First-principles data

## strontium platinum arsenide SrPtAs (P-6m2, no. 187)
HSEsol results
calculated band gap: 0.00 eV
experiment: SrPtAs (P63/mmc): band gap = 0 eV (a metal, no gap)